Simulation summary

Compound; Space group; System; Functional; Mean atomic volume [A^3/atom]; experiment
LiVS2; R-3m, rhombohedral; -; r2SCAN meta-GGA; 16; LiVS2 (P-3m1): volume = 15.19 Å³/atom (diffraction)
SrBe2F6; I4/mcm, tetragonal; -; HSE06 hybrid DFT; 12; -
Fe3Co3As2S; P-62m; -; DFT (PBE); 12; -
Ca5Mn2Sn2Te3; I4/mmm, tetragonal; -; r2SCAN meta-GGA; 29; -
NbNCl2; Cmcm; -; r2SCAN+U+rVV10; 26; -
Cs2MgRu(CN)6; Fm-3m, cubic; -; r2SCAN+rVV10; 19; -
VO(OH); P213; -; r2SCAN+rVV10; 8; -
HS2O3Cl3; P1, triclinic; -; r2SCAN+rVV10; 19; -
Fe2ScO4; Imma, orthorhombic; -; DFT (PBE); 11; -
SrVTe3; P63/mmc, hexagonal; -; DFT (PBE); 30; -
RbSb(BF4)F3; R3m, rhombohedral; -; DFT (PBE); 21; -
Rb2AgF6; I4/mmm; -; r2SCAN meta-GGA; 18; -
LiCuFe2Se4; P-42m, tetragonal; -; r2SCAN meta-GGA; 23; -
HfSi2C3; R3m; -; DFT (PBE); 12; -
LiY3Pt3Pb3; P3m1, trigonal; ISPIN = 1; r2SCAN meta-GGA; 23; -
Cd3MnTe4; Pnma; -; r2SCAN+rVV10; 34; -
Na3MnS4; P-421c, tetragonal; -; r2SCAN meta-GGA; 21; -
RbZnP; P63/mmc, hexagonal; -; LAK; 27; -
VMnFeSi; F-43m, cubic; -; r2SCAN meta-GGA; 11; -
ZnIn3AsS4; P1, triclinic; -; r2SCAN meta-GGA; 26; -
orthorhombic perovskite CaCoO3; -; -; r2SCAN+U; 11; -
YCuSe2; P3m1, trigonal; -; r2SCAN meta-GGA; 23; -
VAsO4; I41md, tetragonal; -; HSE06 hybrid DFT; 10; -
AgCrF6; P-1, triclinic; -; r2SCAN+U; 13; -